Calculations on In3AlN4 in Cm, #8 (-0.75% biaxial strain in the (001) plane) with GFN1-xTB (tight binding) yield an energy relative to the unstrained cell of 0.648 meV/atom and a mean in-plane stress, positive in tension of -0.890 GPa.
With PET-MAD-S 1.6 (machine-learned potential), we obtain for C-type La2O3 (+2.4% biaxial strain in the (111) plane, other dimensions held) an energy relative to the unstrained cell of 15.24 meV/atom and a mean in-plane stress, positive in tension of 5.263 GPa.
With HSE06@PBE, we obtain for Ga3AlN4 in Pm, #6 (+2.4% uniaxial strain along [010], other dimensions held) a calculated band gap of 3.52 eV. In experiments on Ga3AlN4 (alloy, P63mc), the band gap is 3.95 eV (film, 106 nm, 300 K, spectroscopic ellipsometry).
With HSE06@PBE, we obtain for alpha-LiSiNO (-3.6% uniaxial strain along [010], other dimensions held) a calculated band gap of 7.16 eV.
Calculations on a 2D sheet of SnSSe (+2.4% uniaxial strain along a shortest lattice vector) with r2SCAN yield a hole mass (harmonic mean over directions) of 0.406 m_e, an energy relative to the unstrained cell of 4.570 meV/atom and a uniaxial stress, positive in tension of 1.481 N/m.
Calculations on Ag3BiO3 in R3c, #161 with MACE-MPA-0 (machine-learned potential) yield an elastic constant C44 of 6.88 GPa, a Poisson's ratio (Hill average) of 0.386, a longitudinal speed of sound in a polycrystal of 1.992 km/s, a transverse speed of sound in a polycrystal of 0.859 km/s and an elastic Debye temperature of 109.9 K.
Calculations on Ni8Ge3Si in Pmm2 (+0.75% uniaxial strain along [010]) with r2SCAN yield a density of states within about 0.4 eV of the Fermi level of 0.532 states/eV per atom, an energy relative to the unstrained cell of 0.510 meV/atom and a uniaxial stress, positive in tension of 1.932 GPa.
Calculations on Zr3Mn3Sn2 in P-6m2, #187 (on the lattice of Ti3Mn3Sn2) with PBEsol yield a magnetic moment of 0.82 μB/atom.
Calculations on Pb2HfTiO6 in Amm2 with PBE+U yield a hole mass (harmonic mean over directions) of 0.559 m_e.
Calculations on MnCoTe2 in Pmma, #51 (-3% biaxial strain in the (001) plane, other dimensions held) with PBEsol yield a mean distance to the nearest neighbour of 2.556 Å, a shortest distance from Te to its first shell of neighbours of 2.553 Å and a longest distance from Te to its first shell of neighbours of 2.640 Å.
With LDA+SOC, we obtain for Nb2SSe3 in P-3m1, #164 (remark: doubtful) a density of states within about 0.4 eV of the Fermi level of 0.703 states/eV per atom.
With LDA, we obtain for Cu6STe5 in Pmm2, #25 (+0.5% biaxial strain in the (001) plane) (remark: doubtful: it includes the strain energy of another functional's geometry) an energy relative to the unstrained cell of 1.278 meV/atom.
Calculations on ZnAl2S2Se2 in Cmm2, #35 with SevenNet-0+D3(BJ) (machine-learned potential) yield a volume of 21.8 Å³/atom.
Calculations on PbSnO3 in R32, #155 with PBE yield a density of 8.102 g/cm³, a mean distance to the nearest neighbour of 2.178 Å, a lattice constant a of 5.948 Å, a lattice constant c of 15.01 Å and a mean distance from the Pb site to its 6 nearest neighbours of 2.597 Å. As measured, PbSnO3 (phase not stated) has a density of 8.1 g/cm³.
With PBEsol, we obtain for BaSrHf2O6 in Fm-3m, #225 a Poisson's ratio (Hill average) of 0.242, a longitudinal speed of sound in a polycrystal of 6.324 km/s, a transverse speed of sound in a polycrystal of 3.688 km/s and an elastic Debye temperature of 504.8 K.
Calculations on TaWC2 in P-3m1, #164 with SevenNet-l3i5 (machine-learned potential) yield a lowest optical phonon at the zone centre (negative if imaginary) of 64.64 cm⁻¹.
With r2SCAN, we obtain for a sheet of Sb2SeTe2 (+1% biaxial strain in its plane) a calculated smallest direct gap of 1.015 eV.
Calculations on TaZrS3Te in P3m1 with LDA yield a density of states within about 0.2 eV of the Fermi level of 0.784 states/eV per atom.
With GLLB-SC, we obtain for tetragonal ZrO2 (+1.12% shear strain between [110] and [001]) an electron effective mass of 1.03 m_e.
Calculations on Ga2SeS in P-6m2, #187 (-2.4% uniaxial strain along [1-100], other dimensions held) with PBE+D3(BJ) yield a hole mass (harmonic mean over directions) of 0.305 m_e, an energy relative to the unstrained cell of 4.726 meV/atom and a uniaxial stress, positive in tension of -2.578 GPa.
Calculations on a 2D sheet of Hf2TiSe6 with PBEsol yield an electron affinity of 5.33 eV.
Calculations on Sn2FeH6 in Fm-3m, #225 with PBE yield a density of 5.323 g/cm³, a mean distance to the nearest neighbour of 1.830 Å, a lattice constant a of 7.201 Å and a mean distance from the Sn site to its 12 nearest neighbours of 2.552 Å.
With PBE, we obtain for ScInAlN3 in P3m1, #156 a calculated smallest direct gap of 2.270 eV.
Calculations on Ge2SSe3 in C2, #5 (+0.8% uniaxial strain along [001]) with PBE yield a calculated smallest direct gap of 1.856 eV.
Calculations on RhAuCu2Zn4 in Pmmm with PBEsol yield a density of states within about 0.2 eV of the Fermi level of 0.337 states/eV per atom.
With PET-OMAD-S (machine-learned potential), we obtain for a 2D sheet of InGaSTe2 a lowest optical phonon at the zone centre (negative if imaginary) of 25.47 cm⁻¹.
Calculations on InSn5 in F222, #22 with PET-OMat-S (machine-learned potential) yield a bulk modulus of 44 GPa.
With r2SCAN, we obtain for GeSi5N8 in Pm, #6 (-1.2% biaxial strain in the (100) plane) a lowest optical phonon at the zone centre (negative if imaginary) of 160.4 cm⁻¹, a mean electronic relative permittivity of 4.096 and a long-wavelength refractive index (mean over directions) of 2.024.
Calculations on WMoTe4 in P-6m2, #187 (+1% biaxial strain in the (0001) plane) with HSE06@PBE yield a calculated smallest direct gap of 1.307 eV.
With PBE, we obtain for Tb4V2C in Fd-3m, #227 a formation energy of 0.23 eV/atom.
Calculations on MgZnTe2 in P-4m2 (+3% biaxial strain in the (001) plane) with GW (G₀W₀@PBE) yield a calculated smallest direct gap of 2.314 eV.
With CHGNet 0.3.0 (machine-learned potential), we obtain for RuGe in Pm-3m (on the lattice of RuSi) a shear modulus (Hill average) of 32.12 GPa, a Young's modulus (Hill average) of 93.95 GPa, an elastic constant C11 of 445.6 GPa, an elastic constant C12 of 406.2 GPa, an elastic constant C44 of 44.52 GPa and a Poisson's ratio (Hill average) of 0.463.